Computed values

We ran DFT-PBEsol on LaCuAl2Ga (I4mm) and found that its C33 is 138.2 GPa, its C44 is 72.12 GPa, its VRH Poisson's ratio is 0.233, its v_L (polycrystal) is 5.414 km s⁻¹, its polycrystalline transverse sound velocity is 3.194 km s⁻¹ and its θ_D^el is 395.8 K.
When Sr2SH2 (I4/mmm) is calculated with DFT-PBEsol, the C33 is 91.17 GPa, the C44 is 14.87 GPa, the VRH Poisson's ratio is 0.286, the v_L (polycrystal) is 4.553 km s⁻¹, the polycrystalline transverse sound velocity is 2.494 km s⁻¹ and the θ_D^el is 314.4 K.
We ran DFT-PBEsol on AgCaScF6 (P3) and found that its C33 is 159.4 GPa, its C44 is 46.08 GPa, its VRH Poisson's ratio is 0.337, its v_L (polycrystal) is 5.604 km s⁻¹, its polycrystalline transverse sound velocity is 2.778 km s⁻¹ and its θ_D^el is 410.6 K.
When BePbZn2S4 (I-42m) is calculated with B3LYP+SOC, the C33 is 60.92 GPa, the C44 is 20.81 GPa, the VRH Poisson's ratio is 0.400, the v_L (polycrystal) is 4.112 km s⁻¹, the polycrystalline transverse sound velocity is 1.677 km s⁻¹ and the θ_D^el is 201.8 K.
When MgPdAu6 (I4/mmm) is calculated with DFT-PBEsol, the C33 is 182.5 GPa, the C44 is 34.57 GPa, the VRH Poisson's ratio is 0.406, the v_L (polycrystal) is 3.494 km s⁻¹, the polycrystalline transverse sound velocity is 1.393 km s⁻¹ and the θ_D^el is 184.2 K.
We ran DFT-PBEsol on Ga2SbTe4 (I4/m) and found that its C33 is 61.88 GPa, its C44 is 11.38 GPa, its VRH Poisson's ratio is 0.254, its v_L (polycrystal) is 2.537 km s⁻¹, its polycrystalline transverse sound velocity is 1.457 km s⁻¹ and its θ_D^el is 155.3 K.
We ran DFT-HSE06 on ZrTi2Si2 (P4/mbm) and found that its C33 is 203.1 GPa, its C44 is 110.6 GPa, its VRH Poisson's ratio is 0.218, its v_L (polycrystal) is 7.564 km s⁻¹, its polycrystalline transverse sound velocity is 4.544 km s⁻¹ and its θ_D^el is 592.2 K.
When SrFe2SiP (I4mm) is calculated with DFT-PBEsol, the C33 is 85.69 GPa, the C44 is 81.87 GPa, the VRH Poisson's ratio is 0.174, the v_L (polycrystal) is 5.813 km s⁻¹, the polycrystalline transverse sound velocity is 3.651 km s⁻¹ and the θ_D^el is 477.1 K.
We ran DFT-PBEsol on BeMg3O4 (I-42m) and found that its C33 is 162.5 GPa, its C44 is 94.41 GPa, its VRH Poisson's ratio is 0.318, its v_L (polycrystal) is 8.616 km s⁻¹, its polycrystalline transverse sound velocity is 4.449 km s⁻¹ and its θ_D^el is 677.7 K.
We ran DFT-PBEsol on PoAlGaTe4 (I-4) and found that its C33 is 64.52 GPa, its C44 is 17.57 GPa, its VRH Poisson's ratio is 0.163, its v_L (polycrystal) is 2.740 km s⁻¹, its polycrystalline transverse sound velocity is 1.739 km s⁻¹ and its θ_D^el is 181.2 K.
We ran DFT-PBEsol on Ca3Cu2Ga (P4/mmm) and found that its C33 is 67.95 GPa, its C44 is 29.64 GPa, its VRH Poisson's ratio is 0.259, its v_L (polycrystal) is 4.347 km s⁻¹, its polycrystalline transverse sound velocity is 2.480 km s⁻¹ and its θ_D^el is 292.8 K.
We ran DFT-PBEsol on Y2Sc2Si2N (I4/mmm) and found that its C33 is 198.2 GPa, its C44 is 48.49 GPa, its VRH Poisson's ratio is 0.229, its v_L (polycrystal) is 6.820 km s⁻¹, its polycrystalline transverse sound velocity is 4.042 km s⁻¹ and its θ_D^el is 498.0 K.
We ran DFT-PBEsol on LaV2Si2C (P4/mmm) and found that its C33 is 268.7 GPa, its C44 is 116.4 GPa, its Drude plasma energy ħω_p averaged over directions is 3.045 eV, its basal-plane Drude plasma energy ħω_p is 3.306 eV, its intraband plasma frequency ω_p (E ∥ c) is 2.440 eV and its bulk resistivity × MFP, directional mean is 17.71 10⁻¹⁶ Ω m².
We ran DFT-PBEsol on Zr4NiGa (I422) and found that its C33 is 147.6 GPa, its C44 is 24.02 GPa, its Drude plasma energy ħω_p averaged over directions is 2.751 eV, its basal-plane Drude plasma energy ħω_p is 2.423 eV, its intraband plasma frequency ω_p (E ∥ c) is 3.311 eV and its bulk resistivity × MFP, directional mean is 16.65 10⁻¹⁶ Ω m².
We ran BEEF-vdW on Sr2AuO2Br (R-3m) and found that its C33 is 75.62 GPa, its C44 is 12.84 GPa, its VRH Poisson's ratio is 0.329, its v_L (polycrystal) is 3.489 km s⁻¹, its polycrystalline transverse sound velocity is 1.760 km s⁻¹ and its θ_D^el is 202.4 K.
We ran DFT-PBEsol on Mg4IrAuIn2 (P-6m2) and found that its C33 is 123.1 GPa, its C44 is 29.10 GPa, its VRH Poisson's ratio is 0.333, its v_L (polycrystal) is 4.042 km s⁻¹, its polycrystalline transverse sound velocity is 2.023 km s⁻¹ and its θ_D^el is 249.7 K.
When Sr2MgH6 (P-3m1) is calculated with DFT-PBEsol, the C33 is 97.88 GPa, the C44 is 42.99 GPa, the VRH Poisson's ratio is 0.172, the v_L (polycrystal) is 5.630 km s⁻¹, the polycrystalline transverse sound velocity is 3.544 km s⁻¹ and the θ_D^el is 511.7 K.
When ScPdSi (P-6m2) is calculated with DFT-HSE06, the C33 is 159.9 GPa, the C44 is 56.58 GPa, the VRH Poisson's ratio is 0.288, the v_L (polycrystal) is 6.009 km s⁻¹, the polycrystalline transverse sound velocity is 3.276 km s⁻¹ and the θ_D^el is 427.2 K. Measurements on ScPdSi (orthorhombic TiNiSi type, Pnma) find a Debye temperature of 354 K (calorimetric, heat capacity).
We ran DFT-PBEsol on Ta8SiC3 (P-3m1) and found that its C33 is 441.2 GPa, its C44 is 99.75 GPa, its highest Γ-point phonon frequency of the simulation cell is 633.3 cm^-1, its E_mix (ref. Ta2C and Ta2Si, both P-3m1) is 159.4 meV/atom, its VRH Poisson's ratio is 0.308 and its v_L (polycrystal) is 5.104 km s⁻¹.
When TaTiVN3 (P3) is calculated with DFT-PBEsol, the C33 is 644.0 GPa, the C44 is 154.9 GPa, the VRH Poisson's ratio is 0.256, the v_L (polycrystal) is 7.622 km s⁻¹, the polycrystalline transverse sound velocity is 4.364 km s⁻¹ and the θ_D^el is 667.2 K.
When Sc3HgGa2 (P4/mmm) is calculated with DFT-PBEsol, the C33 is 100.7 GPa, the C44 is 69.08 GPa, the VRH Poisson's ratio is 0.314, the v_L (polycrystal) is 4.430 km s⁻¹, the polycrystalline transverse sound velocity is 2.308 km s⁻¹ and the θ_D^el is 287.9 K.
We ran DFT-PBEsol on Ti2NbAl3 (P-3m1) and found that its C33 is 286.5 GPa, its C44 is 44.58 GPa, its Drude plasma energy ħω_p averaged over directions is 3.449 eV, its basal-plane Drude plasma energy ħω_p is 3.242 eV, its intraband plasma frequency ω_p (E ∥ c) is 3.829 eV and its bulk resistivity × MFP, directional mean is 15.84 10⁻¹⁶ Ω m².
We ran DFT-PBEsol on InAl2P3 (I-4m2) and found that its C33 is 113.2 GPa, its C44 is 52.71 GPa, its VRH Poisson's ratio is 0.284, its H_V (empirical estimate) is 6.105 GPa, its v_L (polycrystal) is 6.374 km s⁻¹ and its polycrystalline transverse sound velocity is 3.502 km s⁻¹.
We ran DFT-HSE06 on BaAg3Si (I4mm) and found that its C33 is 85.65 GPa, its C44 is 21.35 GPa, its VRH Poisson's ratio is 0.314, its v_L (polycrystal) is 3.560 km s⁻¹, its polycrystalline transverse sound velocity is 1.853 km s⁻¹ and its θ_D^el is 215.2 K.
We ran DFT-PBEsol on Na2SnTeO6 (R3) and found that its C33 is 83.32 GPa, its C44 is 20.20 GPa, its VRH Poisson's ratio is 0.294, its v_L (polycrystal) is 4.963 km s⁻¹, its polycrystalline transverse sound velocity is 2.681 km s⁻¹ and its θ_D^el is 377.1 K.
We ran DFT-PBEsol on KPbIrH6 (P3m1) and found that its C33 is 18.64 GPa, its C44 is 4.35 GPa, its VRH Poisson's ratio is 0.284, its v_L (polycrystal) is 2.209 km s⁻¹, its polycrystalline transverse sound velocity is 1.212 km s⁻¹ and its θ_D^el is 171.8 K.
We ran DFT (LDA) on CdSnBi2 (I-42d) and found that its C33 is 53.15 GPa, its C44 is 20.10 GPa, its VRH Poisson's ratio is 0.335, its v_L (polycrystal) is 2.841 km s⁻¹, its polycrystalline transverse sound velocity is 1.416 km s⁻¹ and its θ_D^el is 143.2 K.
We ran rVV10 on ZrMoSeTe3 (P3m1) and found that its C33 is 44.00 GPa, its C44 is 8.01 GPa and its VRH Poisson's ratio is 0.308.
When LuZrSbO6 (P312) is calculated with DFT-PBEsol, the C33 is 171.7 GPa, the C44 is 86.48 GPa, the VRH Poisson's ratio is 0.293, the v_L (polycrystal) is 6.063 km s⁻¹, the polycrystalline transverse sound velocity is 3.280 km s⁻¹ and the θ_D^el is 464.9 K.
When NaAg2InCl6 (R3) is calculated with WC, the C33 is 37.71 GPa, the C44 is 7.76 GPa, the VRH Poisson's ratio is 0.408, the v_L (polycrystal) is 3.402 km s⁻¹, the polycrystalline transverse sound velocity is 1.341 km s⁻¹ and the θ_D^el is 157.8 K.
We ran HSE12 on CaScCu2Al2 (P-3m1) and found that its C33 is 95.03 GPa, its C44 is 29.70 GPa, its VRH Poisson's ratio is 0.216, its v_L (polycrystal) is 5.641 km s⁻¹, its polycrystalline transverse sound velocity is 3.393 km s⁻¹ and its θ_D^el is 414.4 K.
We ran DFT-PBEsol on YScIn2N4 (P4mm) and found that its C33 is 297.5 GPa, its C44 is 119.0 GPa, its VRH Poisson's ratio is 0.247, its v_L (polycrystal) is 6.869 km s⁻¹, its polycrystalline transverse sound velocity is 3.984 km s⁻¹ and its θ_D^el is 563.8 K.